Computed values

CaWO$_{4}$ (#88), (101) face, 14.2 Å thick film by DFT-HSE06 -> electron affinity χ 1.49 eV
WCo$_{3}$Al$_{2}$ (#123), (101) face, 5.3 Å thick film by DFT-HSE06 -> average DOS within approximately ±0.2 eV of the Fermi level 0.288 states/eV per atom
Cd$_{5}$OS$_{4}$ (#119), (100) face, 8.1 Å thick film by DFT-HSE06 (remark: doubtful: the cells may differ in a second way, such as a distortion that only some of them made, so their differences needn't come from the stated change) -> calculated lowest direct band-gap energy E$_{dir}$ 2.148 eV
beta-AgAlO$_{2}$, Se substitutional on Al, 1 out of 8 by rMGGAC -> calculated widest DOS gap near the Fermi level E$_{F}$ 1.342 eV, calculated energy separation between the highest filled and lowest empty states 0.000 eV; vs expt.: AgAlO2 (Pna21): optical gap = 2.8 eV (give or take 0.1, at an unstated temperature, by diffuse reflectance, on a powder)
Sb$_{2}$Se (#164), neutral Se vacancy defect (6-fold site), 36-atom host supercell, Se-rich regime by r²SCAN+D3(BJ) -> ΔE$_{f}$ 1.94 eV
Y$_{3}$Fe$_{2}$B$_{2}$N$_{3}$ (#139), (100) face, 6.8 Å thick film by DFT-HSE06 (remark: doubtful) -> WF 2.92 eV
Y$_{3}$Ni$_{2}$Zn (#123), (101) face, 6.5 Å thick film by DFT-r2SCAN -> average DOS within approximately ±0.2 eV of the Fermi level 0.851 states/eV per atom
Y$_{3}$CuSiSe$_{7}$ (#173), I substitutional on Se (site 2 of 3), 1 out of 14 by HSE03 -> calculated widest DOS gap near the Fermi level E$_{F}$ 2.155 eV, calculated energy separation between the highest filled and lowest empty states 0.000 eV, total magnetization of the cell 1 μB, largest on-site spin moment 0.200 μB